MgHoSn (I4/mmm): calculated and measured properties

Lattice constant c: calculated: DFT (PBEsol) 15.92 Å | measured: 15.784 Å (powder X-ray diffraction)
Lattice constant a: calculated: DFT (PBEsol) 4.371 Å | measured: 4.358 Å (powder X-ray diffraction)